First-principles data

Within PW91, MgZnSi2O6 (R3) is found to have a mh* (harmonic average over directions) of 2.234 m_0.

ordered AlSe0.5S0.5 (R3m) was studied in DFT (LDA), where its me* equals 0.44 m_0.

SnO2 (P3221) (on the lattice of TiO2) was studied in MACE-MPA-0 (machine-learned potential) (remark: without LO-TO splitting), where its highest optical phonon frequency at Γ equals 670 cm^-1. Experimentally, unstrained SnO2 (rutile (cassiterite), P42/mnm) has a highest zone-centre phonon of 773 cm⁻¹ (Raman).

RhCo (P-6m2) (+1.5% biaxial strain in the (11-20) plane) was studied in DFT-PBEsol, where its electronic DOS g(EF) equals 1.113 states/eV per atom, its mean Fermi speed equals 3.647 10⁵ m/s, its near-EF spin polarization equals -16.37 %, its largest on-site spin moment equals 1.947 μ_B, its strain energy equals 8.093 meV atom⁻¹ and its mean in-plane normal stress in the tension-positive convention equals 7.011 GPa.

2H-carborundum (started as wurtzite) was studied in PW91 (remark: doubtful: it includes the strain energy of another functional's geometry), where its relative energy E_rel (reference: P63mc structure) equals 3.72 meV atom⁻¹.

Within DFT-PBEsol, Ga3Sb2N (Cc) (remark: doubtful) is found to have a density of electronic states g(E) within roughly 0.4 eV on either side of the Fermi level of 0.073 states/eV per atom.

AlB3N4 (C2/m) (-0.5% biaxial strain in the (001) plane) was studied in r²SCAN+rVV10 (remark: doubtful: the cell may not be fully relaxed), where its me* equals 0.88 m_0.

HfWSbP (Imm2) (-1.2% biaxial strain in the (001) plane) was studied in DFT-PBE, where its density of electronic states g(E) within roughly 0.2 eV on either side of the Fermi level equals 0.165 states/eV per atom, its strain energy equals 4.662 meV atom⁻¹ and its mean in-plane normal stress in the tension-positive convention equals -3.372 GPa.

Within DFT (LDA), Rb2Te (P63/mmc) (at 3 GPa) is found to have a mh* (harmonic average over directions) of 0.373 m_0.

cubic strontium hafnium oxide was studied in DFT-HSE06, where its computed Eg (direct) equals 5.681 eV. Measurements on SrHfO3 (Pnma) find a band gap of 6.1 eV (film, spectroscopic ellipsometry).

Within GW (G₀W₀@PBE), InGaSeS (P3m1) is found to have a computed VBM–CBM gap of 1.35 eV.

Within DFT-PBEsol, NbW3O8 (Cmmm) (+4.5% uniaxial strain along [001]) (remark: doubtful: the cells may differ in a second way, such as a distortion that only some of them made, so their differences needn't come from the stated change) is found to have a volume of 11.4 Å^3/atom.

Within DFT-PBE, Ba2AlVO6 (P4/mmm) is found to have a density of electronic states g(E) within roughly 0.2 eV on either side of the Fermi level of 0.106 states/eV per atom.

Within HSE03, a nanosheet of cuprous sulfate (Cu2SO4) is found to have a computed VBM–CBM gap of 3.45 eV.

Within DFT-PBEsol, YAlN2 (R-3m) is found to have an enthalpy of formation of -1.42 eV/atom.

PbZnS2 (P63mc) (on the lattice of PbZnSe2) was studied in rVV10, where its mean nearest-neighbor separation equals 2.567 Å and its mean first-shell distance ⟨R⟩ for the S site equals 2.484 Å.

ordered Ga0.75Al0.25N (Pm) (at 15 GPa) was studied in PBEsol+D3, where its mh* (harmonic average over directions) equals 0.541 m_0.

brookite (titania) (+0.5% biaxial strain in the (001) plane) was studied in DFT-PBE, where its mh* (harmonic average over directions) equals 1.493 m_0. In the lab, unstrained TiO2 (anatase, I41/amd) shows a hole mass of 0.8 m_e.

Within PET-MAD-S 1.6 (machine-learned potential), Ta5NbN6 (Cm) (at 20 GPa) is found to have a volume of 10.8 Å^3/atom.

layered hexagonal aluminium nitride (+2.4% uniaxial strain along [0001], other dimensions held) was studied in B3LYP, where its computed Eg (direct) equals 4.896 eV. Experimentally, AlN (F-43m) has a smallest direct gap of 5.93 eV (film, spectroscopic ellipsometry).

Within DFT (LDA), W6HgSiSe6 (P-6) (remark: doubtful: it includes the strain energy of another functional's geometry) is found to have an enthalpy of formation of -0.03 eV/atom.

A nanosheet of Bi4O3Se3 was studied in DFT-PBE, where its mean nearest-neighbor separation equals 2.514 Å, its height difference Δz between the highest and lowest atoms equals 6.699 Å, its unit-cell edge length a equals 3.873 Å, its lattice parameter b equals 6.860 Å and its mean first-shell distance ⟨R⟩ for the O site equals 2.531 Å.

WTiSi2 (R-3m) was studied in PET-OMat-S (machine-learned potential), where its minimum optical phonon frequency ω_min at the Γ point (imaginary modes negative) equals 109.7 cm^-1.

MnVAsP (P3m1) (at 3 GPa) was studied in optB86b-vdW, where its density of electronic states g(E) within roughly 0.2 eV on either side of the Fermi level equals 0.714 states/eV per atom, its mean Fermi speed equals 2.254 10⁵ m/s, its near-EF spin polarization equals 3.61 % and its largest on-site spin moment equals 1.706 μ_B.